Calculated properties

| Crystal | Symmetry | Case | Theory | Remark | Result | expt. |
|---|---|---|---|---|---|---|
| zircon-type ScVO4 | I41/amd | +3% biaxial strain in the (001) plane | AM05 | - | calculated lowest direct bandgap 2.719 eV | unstrained ScVO4 (I41/amd): optical gap = 3.49 eV (77 K, lowest band of the luminescence excitation spectrum) |
| CaPtAl2 | Cmcm | using the BaPtAl2 cell parameters | HSE06 hybrid DFT | - | DOS near E_F (about ±0.2 eV) 0.406 states/eV per atom | - |
| Ba3CaTa4Ir4 | I4mm | +0.8% uniaxial strain along [100] | r2SCAN meta-GGA | - | unit cell dimension c 15.55 Å; density 10.05 g cm⁻³; average distance from each atom to its closest neighbor 2.883 Å; shortest Ta nearest-neighbour distance 2.564 Å; largest Ta–ligand distance in the first coordination shell 2.589 Å; average transverse strain -0.391 % | - |
| Hg4Cu3 | I4/mmm | - | optB88-vdW | doubtful: it relaxed to a cell whose proportions differ from the given one's by over 8% | DOS near E_F (about ±0.2 eV) 0.244 states/eV per atom | - |
| Ag2YGaGeO6 | C2 | - | MACE-MPA-0 (machine-learned potential) | without LO-TO splitting | highest Γ-point phonon frequency 608 cm⁻¹ | - |
| Nb5WCo4 | P4/mmm | +0.75% axial strain in the [001] direction | HSE06 hybrid DFT | - | calculated band gap 0.00 eV | - |
| CaLaYCu6 | P6/mmm | - | r2SCAN meta-GGA | - | B_0 70 GPa | - |
| Ir4AuSn5 | P4/mmm | - | BEEF-vdW | doubtful: it includes the strain energy of another functional's geometry | formation energy 0.10 eV atom⁻¹ | - |
| Cu3BiS4 | P-43m | - | DFT-LDA | doubtful: it includes the strain energy of another functional's geometry | formation energy -0.30 eV atom⁻¹ | - |
| Rb2BaSn2Se4 | C2/m | - | DFT (PBEsol) | - | formation energy -1.05 eV atom⁻¹ | - |
| NaScW2O8 | P-3m1 | - | DFT (PBEsol) | - | V/N 15.7 Å^3/atom | - |
| Ni7CuN2 | P4/mmm | using the Mn7CuN2 cell parameters | r2SCAN meta-GGA | - | magnetic moment per atom 0.40 μB per atom | - |
| CoPd2Ni4 | R3m | - | EAM (force field) | - | modulus of rigidity (Hill average) 57.77 GPa; polycrystalline Young's modulus (Hill) 154.0 GPa; elastic tensor component C11 247.6 GPa; elastic tensor component C12 114.0 GPa; elastic tensor component C13 97.38 GPa; elastic tensor component C33 270.1 GPa | - |
| Pt2NiAgCu8 | P2/m | - | HSE06 hybrid DFT | - | calculated band gap 0.00 eV | - |
| PtNi3S6 | R-3 | R-3 chemical order, 50% hetero-pairs | DFT (PBEsol) | - | DOS near E_F (about ±0.4 eV) 0.547 states/eV per atom; energy per atom referenced to the R3 atomic arrangement -0.484 meV/atom | - |
| LiMgPtPb | F-43m | - | r2SCAN meta-GGA | - | elastic tensor component C44 52.47 GPa; ν_VRH 0.334; polycrystalline longitudinal sound velocity 3.477 km s⁻¹; speed of sound (shear waves, polycrystal) 1.735 km s⁻¹; Debye temperature Θ_D from the average sound velocity 221.7 K | - |
| C16H8O3 | P2_12_12_1 | - | PBE0-1/3 | - | calculated band gap 5.05 eV | - |
| VZrPtS6 | P3m1 | - | sX-LDA | - | magnetic moment per atom 0.11 μB per atom | - |
| ReCl4 | Cmmm | - | rev-vdW-DF2 | - | largest local spin magnetic moment μ_spin 1.228 μ_B | - |
| MgCrCo2B4 | Pmmm | - | SOGGA | - | calculated band gap 0.00 eV | - |
| Fe2CoPd9 | P4/mmm | sheared by +4.5% between the [001] and [100] axes | SevenNet-l3i5 (machine-learned potential) | - | energy relative to the unstrained structure 9.442 meV/atom; τ 4.548 GPa | - |
| V3Ag | Pm-3m | at p = 5 GPa | r2SCAN meta-GGA | - | calculated band gap 0.00 eV | - |
| ordered Hf0.25Zr0.75O2 | I-42m | - | r2SCAN meta-GGA | - | threshold energy for strong absorption (10 per micrometer) 5.041 eV; R at 589 nm 15.21 %; n at 589 nm 2.279; k (589 nm) 0.000; n at 193 nm 2.963; k (193 nm) 0.976 | - |
| Sc6Sn2S | P-3m1 | - | r2SCAN+rVV10 | doubtful: it includes the strain energy of another functional's geometry | formation energy -0.86 eV atom⁻¹ | - |